Computed values

GAM gives a (101)-oriented surface of Ba4SnF10 in I4/m (t_film = 10.3 Å) an ionization energy of 4.93 eV. rVV10 predicts that HgInTeI in P3m1 has a Hill-averaged shear modulus GH of 10.29 GPa, an aggregate Young's modulus Y (VRH) of 26.81 GPa, an elastic stiffness constant C11 of 40.84 GPa, an elastic stiffness constant C12 of 13.07 GPa, an elastic stiffness constant C13 of 16.15 GPa and an elastic stiffness constant C33 of 32.17 GPa. PBEsol+SOC gives a (100)-oriented surface of PrPd2Si2 in I4/mmm (t_film = 4.1 Å) (remark: not the ground state) a near-Fermi-level density of states (DOS, window half-width ≈ 0.2 eV) of 2.103 states/eV per atom, a highest spin magnetic moment among all atomic sites of 2.061 μB and a max. abs. orbital moment on a single atom of 1.684 μB. DFT (LDA) gives W substituting for Ge in GeS2 in I-42d (1 in 10) (remark: doubtful: it includes the strain energy of another functional's geometry) a substitution energy E_sub of 1.01 eV. PET-OMAD-S+D3(BJ) (machine-learned potential) predicts that a (11-20)-oriented surface of LiVSe2 in R3m (t_film = 6.7 Å) has a specific surface energy of 1.57 J/m². DFT (r2SCAN) gives a neutral Hg interstitial in Cd5Hg3Se6Te2 in P1 (32-atom cell) a displacement d_max of the most displaced host atom of 0.265 Å. When ZrTe2 (P-3m1) is measured, the formation enthalpy is -294.1 kJ/mol (powder, 298.15 K, fluorine combustion calorimetry). DFT (LDA) gives zirconium ditelluride (ZrTe2) in R-3m (remark: doubtful: it includes the strain energy of another functional's geometry) an enthalpy of formation of -0.84 eV/atom. DFT-PBEsol predicts that AgAu3Cd2O8 in P-1 has a directionally averaged hole effective mass (harmonic mean) of 2.756 m_e and an Ag2CdO4–Au2CdO4 mixing energy (I41/a endmembers as reference) of -3.436 meV atom⁻¹. DFT (r2SCAN) predicts that Te-site Bi (site 1 of 2) in Li2In2STe3 in C2 (1-in-12 replacement) has a net spin magnetic moment per cell of 1 μB and a highest spin magnetic moment among all atomic sites of 0.390 μB. DFT (r2SCAN) gives the (001) surface of ScMn4P2 in P42/mnm (9.1 Å film) (remark: doubtful) a specific surface energy of 2.82 J/m². DFT (LDA) predicts that Ti2MoSb in P4/mmm has a near-Fermi-level density of states (DOS, window half-width ≈ 0.2 eV) of 0.843 states/eV per atom and an average electron speed at the Fermi level of 2.983 10⁵ m/s. vdW-DF-cx predicts that K-site Ba in potassium hexafluorotechnetate(IV) (K2TcF6) in P-3 (1-in-6 replacement) (remark: doubtful: the average over energy may be far from the value at the Fermi level itself, and can even change the other way) has a near-Fermi-level density of states (DOS, window half-width ≈ 0.4 eV) of 0.921 states/eV per atom. DFT-PBEsol gives Al-site Cd in Au7Al3 in P6_3mc (1-in-12 replacement) a substitution energy E_sub of 0.67 eV. DFT (r2SCAN) gives a neutral vacant Te site (site 1 of 2) in Ag2SnGeTe4 in Fmm2 (simulation box of 32 atoms) an average displacement of first-nearest-neighbor atoms away from the defect site of 0.685 Å and a displacement d_max of the most displaced host atom of 1.537 Å. PET-OMat-S (machine-learned potential) gives a (010)-oriented surface of BaPd2SnSb in P2_1/m (t_film = 4.7 Å) a specific surface energy of 0.56 J/m². r²SCAN+rVV10 gives Cd substituting for Al in Ca3Al3Si2TaO14 in P321 (1 in 9) (remark: doubtful: the cell isn't fully relaxed) a net spin magnetic moment per cell of 1 μB and a highest spin magnetic moment among all atomic sites of 0.230 μB. HSE12s predicts that a (010)-oriented surface of Rb2PdO2 in Immm (t_film = 6.1 Å) has an ionization energy of 1.95 eV. In experiments on bulk GaS (P63/mmc), the smallest direct gap is 2.92 eV (modulated reflectance at room temperature). DFT (LDA) predicts that a (100)-oriented surface of gallium(II) sulfide (GaS) in Pnnm (t_film = 10.4 Å) has a calculated smallest valence-to-conduction band gap at the same k-point of 1.506 eV. DFT (r2SCAN) predicts that the (100) surface of FrLiHgSe2 in I-4m2 (4.4 Å film) has an electron affinity χ of 3.05 eV. DFT (LDA) predicts that the (110) surface of Cd2OS in I-42d (3.9 Å film) has an ionization energy of 5.98 eV. LAK predicts that a neutral vacant Ta site in Sr3Ta2TiO9 in P-3m1 (30-atom supercell, referenced to the pure elements) (remark: doubtful: it includes the strain energy of another functional's geometry) has a defect formation energy of 4.79 eV. DFT (r2SCAN) predicts that a neutral O vacancy (next to 1 Cu and 1 La) in BaLaCuO4 in I4mm (35-atom cell, from the pure elements) has a defect formation energy of 2.05 eV. DFT (r2SCAN) gives a neutral vacant Pd site (site 3 of 4) in ScCr2Pd9 in P4/mmm (simulation box of 48 atoms) (remark: not the ground state; doubtful) a net spin magnetic moment per cell of 26.05 μB. HSE12 predicts that a (110)-oriented surface of Zr5In3 in Fmmm (t_film = 7.6 Å) (remark: doubtful: it includes the strain energy of another functional's geometry) has a specific surface energy of 1.51 J/m². hybrid DFT (HSE06) predicts that Ta7VC8 in P-1 has a near-Fermi-level density of states (DOS, window half-width ≈ 0.4 eV) of 0.285 states/eV per atom. LAK gives Mg2Cd3SSe4 in R3m (remark: doubtful: it includes the strain energy of another functional's geometry) an enthalpy of formation of -1.09 eV/atom. DFT (LDA) predicts that a (100)-oriented surface of La2SbTe3 in P4/nmm (t_film = 4.4 Å) has a workfunction of 5.31 eV. rVV10 predicts that a nanosheet of Zr2TiS4Se2 in Cm (2-layer slab) has an ionization energy of 5.96 eV. DFT (r2SCAN) predicts that Mg3La4Sc in P4/mmm has an enthalpy of formation of -0.07 eV/atom. DFT (r2SCAN) gives SrCaAgBi in F-43m a calculated ε(lowest unoccupied) − ε(highest occupied) of 0.126 eV. HSE06+D3(BJ) gives HfZr3S8 in P2/m a calculated smallest valence-to-conduction band gap at the same k-point of 1.843 eV and a directionally averaged hole effective mass (harmonic mean) of 0.762 m_e. HSEsol+SOC predicts that a neutral Se vacancy in CdHg3SeTe3 in Amm2 (32-atom cell) has a calculated largest Eg near the Fermi energy of 0.390 eV and a calculated ε(lowest unoccupied) − ε(highest occupied) of 0.390 eV.